DFT results

r2SCAN+rVV10 gives MgAl2Te2S2 (R-3m) a volume per atom of 26.1 Å3/atom.
r2SCAN+rVV10 gives α-OSn (No. 129) a volume per atom of 17.2 Å3/atom. Experimentally, it has a volume of 17.46 Å³/atom (diffraction).
r2SCAN meta-GGA gives S₃TiV (No. 11) a volume per atom of 17.6 Å3/atom.
r2SCAN+rVV10 gives Ag₂CaS₄Sn (No. 121) a volume per atom of 25.1 Å3/atom.
HSE06 hybrid DFT predicts that AgF₅Mg₂ (No. 65) has a volume per atom of 12.1 Å3/atom.
r2SCAN meta-GGA gives AgAsCa (No. 189) a volume per atom of 21.3 Å3/atom. When it is measured, the volume is 21.32 Å³/atom (diffraction).
r2SCAN+rVV10 gives BiInO₄ (No. 13) a volume per atom of 13.0 Å3/atom.
r2SCAN+rVV10 gives tetragonal BiLaOS₂ a volume per atom of 22.7 Å3/atom.
r2SCAN meta-GGA gives KO₃P (No. 62) a volume per atom of 16.1 Å3/atom. In the lab, it shows a volume of 17.11 Å³/atom (diffraction).
r2SCAN+rVV10 predicts that SeTe (No. 152) has a volume per atom of 30.3 Å3/atom.
r2SCAN meta-GGA gives SnTiZn₂ (No. 123) a volume per atom of 16.6 Å3/atom.
HSE06 hybrid DFT predicts that Li2MnV3O8 (R3) has a volume per atom of 10.3 Å3/atom.
r2SCAN meta-GGA gives C15 CaNi₂ (No. 227) a volume per atom of 15.0 Å3/atom.
HSE06 hybrid DFT gives AgAlTe₂ (No. 122) a volume per atom of 30.8 Å3/atom. As measured, it has a volume of 29.31 Å³/atom (diffraction).
r2SCAN+U+rVV10 predicts that albertiniite (FeSO₃·3H₂O) has a volume per atom of 8.9 Å3/atom.
r2SCAN+U predicts that GaMgO₄V (No. 74) has a volume per atom of 10.6 Å3/atom.
r2SCAN meta-GGA predicts that B₆O (No. 166) has a volume per atom of 7.3 Å3/atom. Experiment gives it a volume of 7.34 Å³/atom (diffraction).
r2SCAN+rVV10 gives LiSrP3O9 (P-1) a volume per atom of 12.2 Å3/atom. In the lab, it shows a volume of 12.39 Å³/atom (296 K, diffraction).
r2SCAN meta-GGA predicts that AlNbO4 (C2/m) has a volume per atom of 10.3 Å3/atom.
r2SCAN meta-GGA predicts that AuEu₂Ga₄Pd₃ (No. 115) has a volume per atom of 19.8 Å3/atom.
r2SCAN+rVV10 predicts that Cu₃KSe₅Tm₂ (No. 63) has a volume per atom of 21.6 Å3/atom.
r2SCAN meta-GGA gives Ge₃Mg₂O₈ (No. 12) a volume per atom of 10.3 Å3/atom.
r2SCAN meta-GGA gives CCaFKO₃ (No. 187) a volume per atom of 14.2 Å3/atom. In the lab, it shows a volume of 14.32 Å³/atom (293 K, diffraction).
r2SCAN meta-GGA predicts that CaN₆ (No. 70) has a volume per atom of 13.2 Å3/atom.